Computed values

ordered Ta0.25Nb0.75N (space group No. 35)
functional: PBEsol
lowest optical phonon frequency at Γ (imaginary shown as negative): 208.4 cm-1

indium(II) oxide (space group No. 71)
functional: PBEsol
lowest optical phonon frequency at Γ (imaginary shown as negative): 131.0 cm-1

Pd9CdIn2 (space group P-3m1)
functional: revTPSS
remark: doubtful: it includes the strain energy of another functional's geometry
mixing enthalpy with respect to Pm-3m Pd3In and Pm-3m Pd3Cd: 1.430 meV/atom

gamma-gallium monoselenide, +0.8% uniaxial strain along [1-100]
functional: MACE-MPA-0+D3(BJ) (machine-learned potential)
atomic volume: 24.7 Å³ per atom
experiment: unstrained GaSe (P63/mmc): volume 24.24 Å³/atom (diffraction)

ScTa3Zr2 (space group No. 189), on the lattice of ScHf3Zr2
functional: sX-LDA
average DOS within approximately ±0.2 eV of the Fermi level: 1.014 states/eV per atom

In2Ga2AlAs5 (space group No. 160)
functional: HSE06
remark: doubtful: it includes the strain energy of another functional's geometry
formation energy per atom: -0.44 eV per atom

GeClI (space group No. 62)
functional: evGW0@PBEsol
theoretical direct band gap: 3.682 eV

MgCd2Hg2Se5 (space group No. 119), -3.6% uniaxial strain along [110]
functional: HISS
atomic volume: 28.0 Å³ per atom